Computed values

formula & space group & system & functional & remark & magnetization M [μ_B/atom] & expt. \\
\hline
Ag1 Al3 Co1 Pt1 & I4/mmm, tetragonal & constrained to the CoNiAgAl₃ lattice & HSE06 & - & 0.22 & - \\
ZnCoSe2 & P-4m2 & - & TASK & - & 0.00 & - \\
Al4 Fe5 Ge1 & P4/mmm, tetragonal & - & LDA+SOC & - & 0.22 & - \\
FeBi2 & I4/mcm & spins up-down-up-down & GGA-PBEsol & - & 0.00 & - \\
Mg1 Mn1 Se2 & P4̄m2, tetragonal & +1% isotropic strain within the (001) plane & GGA-PBEsol & - & 1.25 & - \\
C4 Co1 Hg1 N4 Se4 & I4̄, tetragonal & (001) plane strained biaxially by +1.6%, remaining dimensions unchanged & HISS & - & 0.21 & - \\
SrNi2O6 & P-31m & - & HSE12 & - & 0.22 & - \\
Fe1 Ir1 Pd6 & P4/mmm, tetragonal & - & GGA-PBEsol & - & 0.42 & - \\
Fe3Ir2Ni5 & P3m1 & - & r²SCAN & - & 1.27 & - \\
V2Zr2Se7Te & Pm & - & vdW-DF2 & - & 0.19 & - \\
Fe5 Hf1 & F4̄3m, cubic & (001) plane strained biaxially by +2%, remaining dimensions unchanged & WC & - & 1.71 & - \\
Mn5Tl2Al & I4/mmm & - & GGA-PBEsol & not the ground state & 1.29 & - \\
B1 Pt6 V2 & Fm3̄m, cubic & - & r2SCAN+SOC & - & 0.56 & - \\
Al3 Ga3 Mn2 & C222, orthorhombic & +1.2% isotropic strain within the (001) plane & HSE06 & - & 0.92 & - \\
Li1 O4 Pd2 V1 & P4/nmm, tetragonal & - & PBE+U & - & 0.25 & - \\
Al1 Mn1 & Pm3̄m, cubic & - & LDA & - & 0.90 & - \\
Co12 Mo1 Ta1 Ti2 & Fmm2, orthorhombic & at p = 2.5 GPa & r²SCAN & doubtful & 0.72 & - \\
Al1 Ga1 V6 & P4̄m2, tetragonal & - & MS-PBEl & - & 0.31 & - \\
Se8 V1 W3 & P6̄m2, hexagonal & -1.6% isotropic strain within the (101̄0) plane & HSE06+D3(BJ) & - & 0.08 & - \\
B4 Fe1 Ni7 & Cmm2, orthorhombic & applied [001]–[010] shear of +4.5% & LDA & - & 0.17 & - \\
Fe6Al2O & Fm-3m & spins parallel & GGA-PBEsol & doubtful & 0.86 & - \\
Ba1 Ir1 O6 Pt1 & P312, trigonal & +1% isotropic strain within the (0001) plane & r²SCAN & - & 0.33 & - \\
Ag2 F8 Ir1 Sr1 & P2/m, monoclinic & - & HSE06 & - & 0.08 & - \\
Bi1 Cr1 Te2 & R3̄m, rhombohedral & at p = 1.5 GPa & HSE06 & - & 0.00 & - \\
Mn1 Pd4 Pt1 & C2/m, monoclinic & +3% isotropic strain within the (001) plane & r²SCAN & - & 0.00 & - \\
Co1 Cu1 & Pmma, orthorhombic & - & TM & - & 0.87 & - \\
Co4 Pt2 Ta1 Ti1 & Pmm2, orthorhombic & - & LDA & - & 0.00 & - \\
Co3 Fe7 & P3m1, trigonal & - & vdW-DF2 & - & 2.22 & Fe0.7Co0.3 (alloy, bcc, Im-3m): saturation moment per atom 2.45 μB \\
2H delafossite CuCrO₂ & - & parallel spin alignment & AM05 & - & 0.75 & - \\
Co2 Ga2 Ir1 Mn2 Pd1 & P4mm, tetragonal & - & r²SCAN & - & 1.27 & - \\
FeCo2Ga & Fm-3m & - & HSE06 & - & 1.38 & saturation moment per atom 1.292 μB \\
Co1 Ru2 Si1 & F4̄3m, cubic & constrained to the Fe₂CoSi lattice & GGA-PBEsol & - & 0.42 & - \\